Calculated properties

## orthorhombic AsF3 in Ama2
rev-vdW-DF2 results
calculated minimum direct band gap: 5.418 eV

## trigonal Ge2As2Te5 in P-3m1, under uniaxial strain of +0.5% in the [0001] direction
GLLB-SC results
calculated minimum direct band gap: 0.660 eV

## monoclinic LaHO2 in P21/m
r2SCANh results
calculated minimum direct band gap: 5.441 eV

## rhombohedral CdBeSSe in R3m
r2SCAN results
calculated minimum direct band gap: 1.482 eV

## CdSnO3 in R-3c, +2% biaxial strain in the (0001) plane
r2SCAN results
calculated minimum direct band gap: 1.247 eV
experimental value: unstrained CdSnO3 (Pnma): band gap 3.0 eV (powder)

## tetragonal LaOF
r2SCAN results
calculated minimum direct band gap: 5.134 eV

## triclinic C30H12O4 in P-1
AK13 results
calculated minimum direct band gap: 1.613 eV
experimental value: C30H12O4 (P-1): optical gap 2.2 eV (film, UV-vis absorption onset)

## monoclinic Cu2HfTe3 in C2/m, under uniaxial strain of -3.6% in the [100] direction
r2SCAN results
calculated minimum direct band gap: 0.478 eV